Calculated properties

crystal  space group  system  theory  remark  result  lab value
MgRuGa  Pmmm  +2.4% biaxial strain in the (100) plane  r2SCAN+rVV10  -  calculated E_gap 0.00 eV  -
HfSnSSe3  Cm  -  rVV10  doubtful: it relaxed to a cell whose proportions differ from the given one's by over 8%  elastic stiffness coefficient c33 37.43 GPa; elastic stiffness coefficient c44 7.60 GPa; Poisson's ratio (Hill) 0.266  -
beta-cristobalite O₂Si  I4̄2d, #122  shear strain of +4.5% between the [110] and [001] directions  Tersoff (force field)  without LO-TO splitting  highest Γ-point phonon frequency 1235 cm⁻¹  unstrained O2Si (P42/mnm): highest zone-centre phonon = 966.2 cm⁻¹ (Raman)
cubic LiMoTiZr  F4̄3m, #216  -  PET-MAD-S 1.6 (machine-learned potential)  -  polycrystalline P-wave velocity 5.117 km s⁻¹; polycrystalline shear wave velocity 2.389 km s⁻¹; θD^el 311.2 K  -